DFT results

Formula; Symmetry; Case; Method; Remark; Result; lab value
rock-salt SnS; Fm-3m, cubic; -; DFT-PBEsol; doubtful; bulk modulus 61 GPa; SnS (Pnma): bulk modulus = 36.6 GPa (synchrotron powder XRD under pressure)
rhombohedral scandium zinc indium oxide (ScZnInO4); R3m, rhombohedral; -; DFT-r2SCAN; -; hole mass (harmonic mean over directions) 1.905 m_e; -
Y2ScInN4; Cmme; -; DFT (LDA); -; mean electron effective mass 0.28 m_e; -
trigonal Cd5HgSe5Te; P3m1, trigonal; -; DFT (LDA); -; volume 28.6 Å³/atom; -
antifluorite Mg2Sn; Fm-3m; -; PET-MAD-S 1.6+D3(BJ) (machine-learned potential); -; "shear modulus (Hill average) 33.92 GPa; Young's modulus (Hill average) 81.64 GPa; elastic constant C11 84.83 GPa; elastic constant C12 26.39 GPa; elastic constant C44 37.47 GPa; Poisson's ratio (Hill average) 0.203"; shear modulus = 34.2 GPa (Voigt average from measured stiffnesses), C11 = 82.4 GPa, C12 = 20.8 GPa (sound velocities), C44 = 36.6 GPa (sound velocities)
hexagonal In2PBr; P-6m2, hexagonal; -; HSE06@PBE; -; theoretical band gap 0.92 eV; -
Cs3Bi7Se12; Cm; +2% uniaxial strain along [100]; DFT-PBE; -; mean electron effective mass 0.22 m_e; -
trigonal Co-Ag-Al compound CoAg2Al; P3m1, trigonal; uniaxial [11-20] strain of +1.5%, laterally clamped; DFT-PBEsol; -; "density of states within about 0.2 eV of the Fermi level 0.654 states/eV per atom; mean Fermi velocity 3.864 10⁵ m/s; spin polarisation near the Fermi level -39.07 %; energy relative to the unstrained cell 1.787 meV/atom; uniaxial stress, positive in tension 2.762 GPa"; -
cubic gold antimonide (AuSb2); Fm-3m, cubic; -; CHGNet 0.3.0 (machine-learned potential); -; volume 26.4 Å³/atom; volume = 24.57 Å³/atom (diffraction)
BaFe2P3; P-1; -; DFT-PBE; -; theoretical gap between filled and empty bands at the mesh's k-points, which can be wider than the band gap (0 if under 0.1 eV) 0.00 eV; -
trigonal ordered Hg0.5Zn0.5S; P3m1, trigonal; pressure: 8 GPa; DFT-HSE06; -; theoretical smallest direct gap 0.797 eV; -
orthorhombic MgCd3S2Se2; Amm2, orthorhombic; -; SevenNet-0 (machine-learned potential); -; lowest optical phonon at the zone centre (negative if imaginary) 36.48 cm⁻¹; -